Calculated properties

LAK predicts that zinc blende AlAs has a calculated lowest direct bandgap of 2.869 eV. Experiment gives AlAs (F-43m) a smallest direct gap of 2.95 eV (zincblende, 300 K).
HSE06@PBE predicts that HgMgSe₂ (R3m, no. 160) ((0001) in-plane biaxial strain of -0.8%) has a calculated lowest direct bandgap of 0.983 eV.
HSE06 predicts that LT-GePtTi (+1% biaxial strain parallel to (111), zero out-of-plane strain) has a calculated lowest direct bandgap of 2.511 eV.
HSEsol predicts that GaIn₃Te₄ (I422, no. 97) ((110) in-plane biaxial strain of -3%) has a calculated lowest direct bandgap of 0.308 eV.
HSE06@PBE gives AlN (P6₃/mmc, no. 194) a calculated lowest direct bandgap of 3.828 eV. Experiment gives AlN (F-43m) a smallest direct gap of 5.93 eV (film, spectroscopic ellipsometry).
HSE03 gives Ge2N2O (Cc) a calculated lowest direct bandgap of 3.976 eV.
r²SCAN predicts that Al₂As₅Ga₄P (Cm, no. 8) ((100) in-plane biaxial strain of -1.5%) has a calculated lowest direct bandgap of 1.507 eV.
r²SCAN gives HfO₈Si₂Ti (Immm, no. 71) a calculated lowest direct bandgap of 1.847 eV.
GW (G₀W₀@LDA) predicts that Si₃Sn (P4̄m2, no. 115) has a calculated lowest direct bandgap of 0.841 eV.
revPBE+D3(BJ) gives zinc-blende CdSe (F-43m) (+3% uniaxial strain along [001]) a calculated lowest direct bandgap of 0.635 eV. In experiments on unstrained CdSe (zincblende, F-43m), the band gap is 1.7 eV (300 K).
PBE+D3(BJ) predicts that Mo₂S₆W (Cm, no. 8) (ε_[010] = +0.75%, uniaxial) has a calculated lowest direct bandgap of 1.240 eV.
HSE03 predicts that ILaS₄Sc₂ (P4/mmm, no. 123) has a calculated lowest direct bandgap of 1.333 eV.
PBE0 gives O₆Pb₂TiZr (P4/mcc, no. 124) a calculated lowest direct bandgap of 3.911 eV.
HSE03 gives HfNi₂Sn₂Ti (Pmn2₁, no. 31) ((100) in-plane biaxial strain of +1.5%) a calculated lowest direct bandgap of 0.336 eV.
PBE predicts that Mo₃O₁₂W (Pm, no. 6) ((001) in-plane biaxial strain of +1.5%) has a calculated lowest direct bandgap of 2.383 eV.
PBE+rVV10L gives Ga₃InSe₄ (P3m1, no. 156) a calculated lowest direct bandgap of 0.495 eV.
HSE06@PBE gives O₈SiSn₃ (R3̄, no. 148) ((101̄0) in-plane biaxial strain of +3%) a calculated lowest direct bandgap of 1.898 eV.
PBE+D3(BJ) gives BiClTe (P6₃mc, no. 186) (+2% biaxial strain parallel to (0001), zero out-of-plane strain) a calculated lowest direct bandgap of 1.150 eV. Experimentally, unstrained BiClTe (polar hexagonal layered, P63mc) has a band gap of 0.7 eV (optical spectroscopy).
r²SCAN0 predicts that AgPO3 (R3m) has a calculated lowest direct bandgap of 4.236 eV.
r²SCAN gives AsBaFZn (P4/nmm, no. 129) (ε_[100] = -2.4%, uniaxial) a calculated lowest direct bandgap of 0.585 eV.
PBEsol predicts that NbO₈TaY₂ (C2, no. 5) (ε_[100] = -1.2%, uniaxial) has a calculated lowest direct bandgap of 3.815 eV.
LAK predicts that InAlSb2 (R3m) has a calculated lowest direct bandgap of 0.846 eV.
PBEsol predicts that CdS (P63mc) (on the lattice of CdSe) has a calculated lowest direct bandgap of 0.788 eV. Experiment gives unstrained CdS (greenockite, P63mc) a band gap of 2.4 eV.
PBE0@PBE predicts that MoSeTe₃W (P3m1, no. 156) ((0001) in-plane biaxial strain of -1.2%) has a calculated lowest direct bandgap of 2.040 eV.
revPBE gives HfO₄Ti (P4̄m2, no. 115) a calculated lowest direct bandgap of 2.477 eV.
PBEsol predicts that Al₂O₆SrZr (P4/mmm, no. 123) (at 2 GPa) has a calculated lowest direct bandgap of 2.328 eV.
GW (G₀W₀@PBE) gives alpha-CsPbI3 (Pm-3m) (at 3 GPa) a calculated lowest direct bandgap of 1.701 eV.
HSE03 gives a freestanding sheet of MoSSe a calculated lowest direct bandgap of 1.952 eV.
PBE0 gives INa (Fm3̄m, no. 225) ((111) in-plane biaxial strain of -0.5%) a calculated lowest direct bandgap of 5.450 eV. Experimentally, unstrained INa (Fm-3m) has a band gap of 5.86 eV.
PBE0 predicts that rutile GeO₂ (P4₂/mnm, no. 136) (at 5 GPa) has a calculated lowest direct bandgap of 4.554 eV. When GeO2 (rutile, P42/mnm) at ambient pressure is measured, the band gap is 4.6 eV.
HSE06 gives AlGaN₂ (Pmc2₁, no. 26) (-3% uniaxial deformation along [010], cell otherwise fixed) a calculated lowest direct bandgap of 4.546 eV.
r²SCAN predicts that CFKO₃Sr (P6̄m2, no. 187) (with the lattice vectors of KCaCO₃F) has a calculated lowest direct bandgap of 5.035 eV. Experiment gives unstrained CFKO3Sr (P-6m2) an optical gap of 6.36 eV (single crystal, UV transmission cut-off wavelength).